With PBEsol, we obtain for Mo$_{2}$Cr [I4/mmm, #139] a volume of 14.1 Å³ per atom.

With Stillinger-Weber (force field), we obtain for ZnHgSeTe [R3m, #160] a volume of 27.7 Å³ per atom.

With MACE-MPA-0+D3(BJ) (machine-learned potential), we obtain for BiSb$_{3}$Se$_{3}$Te$_{3}$ [Cm, #8] a volume of 29.4 Å³ per atom.

With SevenNet-0 (machine-learned potential), we obtain for TaTiPN [I$\bar{4}$m2, #119] a volume of 13.0 Å³ per atom.

Calculations on BaSeS$_{3}$ [P2$_{1}$/m, #11] with PBEsol yield a volume of 25.9 Å³ per atom.

With MACE-MPA-0 (machine-learned potential), we obtain for SnPb$_{3}$Si$_{4}$C$_{5}$Ge$_{3}$ [Pm, #6] a volume of 18.0 Å³ per atom.

Calculations on In$_{2}$GaAs$_{2}$Sb [Imm2, #44] with MACE-MPA-0 (machine-learned potential) yield a volume of 29.6 Å³ per atom.

With revPBE, we obtain for Zn$_{2}$BiSbN$_{4}$ [I$\bar{4}$m2, #119] a volume of 13.1 Å³ per atom.

Calculations on K2NaAlF6 [Fm-3m] with PBEsol yield a volume of 13.4 Å³ per atom. When it is measured, the volume is 13.36 Å³/atom (diffraction).

Calculations on L12 Au3Ni [Pm-3m] with PBE yield a volume of 16.5 Å³ per atom.

Calculations on ZnCd$_{4}$S$_{4}$Te [I$\bar{4}$m2, #119] with PET-OMat-S (machine-learned potential) yield a volume of 26.7 Å³ per atom.

Calculations on chalcopyrite copper indium diselenide with PBEsol yield a volume of 24.1 Å³ per atom. As measured, it has a volume of 24.24 Å³/atom (diffraction).

Calculations on RuCuAl$_{4}$ [I422, #97] with PET-MAD-S 1.6 (machine-learned potential) yield a volume of 16.2 Å³ per atom.

With PBE, we obtain for Mg$_{3}$Au [P6$_{3}$/mmc, #194] a volume of 20.5 Å³ per atom. In experiments on Mg3Au (P63/mmc), the volume is 19.72 Å³/atom (diffraction).

Calculations on SnSeS [Imma] with PBEsol yield a volume of 24.8 Å³ per atom.

Calculations on SrCd$_{2}$As$_{2}$ [P$\bar{3}$m1, #164] with PBEsol yield a volume of 25.1 Å³ per atom.

With MACE-MPA-0+D3(BJ) (machine-learned potential), we obtain for Se$_{5}$S$_{4}$ [P1, #1] (remark: doubtful: it relaxed to a cell whose proportions differ from the given one's by over 8%) a volume of 27.6 Å³ per atom.

Calculations on In$_{2}$GaP$_{2}$As [Imm2, #44] with PBEsol yield a volume of 24.4 Å³ per atom.

Calculations on MgHg2 [I4/mmm] with PET-OMat-S (machine-learned potential) yield a volume of 22.9 Å³ per atom. Measurements on it find a volume of 21.60 Å³/atom (diffraction).

Calculations on Ni$_{2}$AsI [P$\bar{6}$m2, #187] with PBE yield a volume of 18.2 Å³ per atom.

With PBEsol, we obtain for WCrO$_{6}$ [Imma, #74] a volume of 14.2 Å³ per atom.

With PBE+D3, we obtain for Al4As3PO16 [I-4] a volume of 15.5 Å³ per atom.

With r2SCAN, we obtain for tantalum tetratelluride [P4/mcc, #124] a volume of 30.3 Å³ per atom. Measurements on TaTe4 (P4cc) find a volume of 28.89 Å³/atom (diffraction).

Calculations on TaPO$_{5}$ [C2/c, #15] with r2SCAN yield a volume of 12.7 Å³ per atom. Measurements on TaPO5 (P21/c) find a volume of 14.08 Å³/atom (diffraction).